Within DFT (PBEsol), CoNiSi2 [P4/mmm] is found to have a density of 6.723 g/cm^3, an average nearest-neighbor distance ⟨dNN⟩ of 2.399 Å, a unit-cell edge length a of 2.778 Å, a c-axis lattice parameter of 5.561 Å and a ⟨dNN⟩ (Ni site, 14-fold coordination) of 2.575 Å.
Within rev-vdW-DF2, CdSn5O6 [P4mm] is found to have a density of 6.141 g/cm^3, an average nearest-neighbor distance ⟨dNN⟩ of 2.233 Å, a unit-cell edge length a of 3.898 Å, a c-axis lattice parameter of 14.27 Å and a ⟨dNN⟩ (Cd site, 4-fold coordination) of 2.197 Å.
Experiment gives AgLuO2 (R-3m) a = 3.409, c = 18.588 Å (powder XRD). AgLuO2 [R-3m] was studied in DFT (PBE), where its density equals 9.176 g/cm^3, its average nearest-neighbor distance ⟨dNN⟩ equals 2.346 Å, its unit-cell edge length a equals 3.410 Å, its c-axis lattice parameter equals 16.97 Å and its ⟨dNN⟩ (Ag site, 6-fold coordination) equals 2.620 Å.
In the lab, Sb2Se3 (R-3m) shows a = 4.02 Å (film, 15 nm, RHEED). In the lab, Sb2Se3 (orthorhombic, Pnma) shows a density of 5.81 g/cm³ (298 K). rhombohedral Sb2Se3 [R-3m] was studied in PBE+D3(BJ), where its density equals 6.075 g/cm^3, its average nearest-neighbor distance ⟨dNN⟩ equals 2.836 Å, its unit-cell edge length a equals 4.024 Å, its c-axis lattice parameter equals 28.09 Å and its ⟨dNN⟩ (Sb site, 6-fold coordination) equals 2.889 Å.
Within r²SCAN+rVV10, SnPtS4 [C2/m] is found to have a density of 5.749 g/cm^3, an average nearest-neighbor distance ⟨dNN⟩ of 2.424 Å, a unit-cell edge length a of 12.92 Å, a lattice parameter b of 3.600 Å, a c-axis lattice parameter of 6.230 Å and an interaxial angle β in the conventional cell of 118.2 °.
Experiment gives BaSnO3 (Pm-3m) a density of 7.232 g/cm³ (perovskite type, X-ray cell volume) and a = 4.112 Å (cubic perovskite). cubic perovskite BaSnO3 was studied in DFT (PBE), where its density equals 6.870 g/cm^3, its average nearest-neighbor distance ⟨dNN⟩ equals 2.268 Å, its unit-cell edge length a equals 4.189 Å and its ⟨dNN⟩ (Ba site, 12-fold coordination) equals 2.962 Å.
HfTaO4 [P21/c] was studied in DFT (PBEsol), where its density equals 9.730 g/cm^3, its average nearest-neighbor distance ⟨dNN⟩ equals 2.033 Å, its unit-cell edge length a equals 5.730 Å, its lattice parameter b equals 4.798 Å, its c-axis lattice parameter equals 5.785 Å and its interaxial angle β in the conventional cell equals 114.7 °.
Within DFT (PBE), ordered Hf0.25Ti0.75O2 [C2/m] is found to have a density of 5.576 g/cm^3, an average nearest-neighbor distance ⟨dNN⟩ of 1.975 Å, a unit-cell edge length a of 9.376 Å, a lattice parameter b of 6.079 Å, a c-axis lattice parameter of 4.704 Å and an interaxial angle β in the conventional cell of 90.40 °.
Experiment gives NbAs (I41md) a density of 7.93 g/cm³ (tetragonal) and a = 3.452, c = 11.68 Å (NbAs type). Within DFT-LDA, NbAs [I41md] is found to have a density of 8.246 g/cm^3, an average nearest-neighbor distance ⟨dNN⟩ of 2.591 Å, a unit-cell edge length a of 3.423 Å, a c-axis lattice parameter of 11.54 Å and a ⟨dNN⟩ (Nb site, 6-fold coordination) of 2.594 Å.
Within DFT (PBE), Pb2TiMoO6 [Fm-3m] is found to have a density of 8.510 g/cm^3, an average nearest-neighbor distance ⟨dNN⟩ of 2.162 Å, a unit-cell edge length a of 7.993 Å and a ⟨dNN⟩ (Pb site, 12-fold coordination) of 2.826 Å.
In2GaAl3Sb6 [Cm] was studied in DFT (PBE), where its density equals 4.784 g/cm^3, its average nearest-neighbor distance ⟨dNN⟩ equals 2.722 Å, its unit-cell edge length a equals 19.57 Å, its lattice parameter b equals 4.499 Å, its c-axis lattice parameter equals 9.001 Å and its interaxial angle β in the conventional cell equals 103.3 °.
Within DFT (PBEsol), Fe3CoPd2 [P3m1] (remark: doubtful: the run may have ended in a false, metastable or unconverged electronic or spin state) is found to have a density of 9.974 g/cm^3, an average nearest-neighbor distance ⟨dNN⟩ of 2.488 Å, a unit-cell edge length a of 2.600 Å, a c-axis lattice parameter of 12.49 Å and a ⟨dNN⟩ (Pd site, 12-fold coordination) of 2.664 Å.
Within PBE+D3(BJ), WReS3Se [P3m1] is found to have a density of 8.549 g/cm^3, an average nearest-neighbor distance ⟨dNN⟩ of 2.435 Å, a unit-cell edge length a of 3.157 Å, a c-axis lattice parameter of 24.54 Å and a ⟨dNN⟩ (Re site, 6-fold coordination) of 2.466 Å.
When TiGe (orthorhombic, Pmm2) is measured, the density is 5.86 g/cm³. Within DFT (PBE), TiGe [F-43m] is found to have a density of 4.011 g/cm^3, an average nearest-neighbor distance ⟨dNN⟩ of 2.530 Å, a unit-cell edge length a of 5.843 Å and a ⟨dNN⟩ (Ti site, 4-fold coordination) of 2.530 Å.
Within r2SCAN meta-GGA, CuGaSSe [Pmm2] is found to have a density of 5.038 g/cm^3, an average nearest-neighbor distance ⟨dNN⟩ of 2.322 Å, a unit-cell edge length a of 3.787 Å, a lattice parameter b of 3.853 Å, a c-axis lattice parameter of 5.518 Å and a ⟨dNN⟩ (Ga site, 4-fold coordination) of 2.373 Å.
As measured, InS (Pnnm) has a density of 5.18 g/cm³. Within DFT (PBEsol), InS [I4/mcm] is found to have a density of 5.048 g/cm^3, an average nearest-neighbor distance ⟨dNN⟩ of 2.686 Å, a unit-cell edge length a of 7.685 Å, a c-axis lattice parameter of 6.544 Å and a ⟨dNN⟩ (S site, 2-fold coordination) of 2.491 Å.